Calculated properties

## Sr2CoGe2O7 in P-421m
r2SCAN meta-GGA results
magnetic moment: 0.0 μB/atom
experiment: saturation moment per atom 0.275 μB (in a saturating field, along c, 1.4 K, pulsed-field magnetization)

## Y3TaO7 in Cmcm
DFT (PBEsol) results
harmonic average of the effective mass of holes over crystal directions: 1.734 m_0

## SnGeS2Se2 in Cm, +2% biaxial strain parallel to (100)
rev-vdW-DF2 results
mean atomic volume: 23 Å^3/atom

## W2Re2Se5Te3 in P3m1
DFT-LDA results
magnetic moment: 0.0 μB/atom

## Ta3Al in P4/mmm, same cell size and shape as V3Al
DFT (PBEsol) results
bulk modulus: 422 GPa

## EuMn4B4 in P42/n
PBE+U results
magnetic moment: 0.2 μB/atom

## Au3In in Pmmn
DFT (PBEsol) results
electronic DOS in a window of about ±0.2 eV centered on the Fermi energy: 0.304 states/eV per atom

## Mg2NiO3 in P-3m1
HSE06 hybrid DFT results
largest local spin magnetic moment μ_spin: 1.694 Bohr magnetons

## BeCu2GeS4 in I-4, -1% biaxial strain parallel to (001)
HSE12s results
E_onset (α = 10 μm⁻¹): 3.227 eV
reflectivity R(λ = 589 nm): 21.73 %
refractive index at 589 nm: 2.747
imaginary refractive index (589 nm): 0.000
refractive index at 193 nm: 2.837
imaginary refractive index (193 nm): 1.085

## CoPd5 in R32
MS-PBEl results
magnetic moment: 0.7 μB/atom

## FeCu2 in Fmmm, +1.5% biaxial strain parallel to (001)
DFT (PBEsol) results
remark: not the ground state
electronic DOS in a window of about ±0.4 eV centered on the Fermi energy: 1.281 states/eV per atom
largest local spin magnetic moment μ_spin: 2.129 Bohr magnetons
E(ε) − E(0): 2.271 meV per atom
average in-plane stress (tensile positive): 1.769 GPa

## Sc3GaAl4N8 in Cm
MS-B86bl results
remark: doubtful: it includes the strain energy of another functional's geometry
ΔEf: -1.2 eV per atom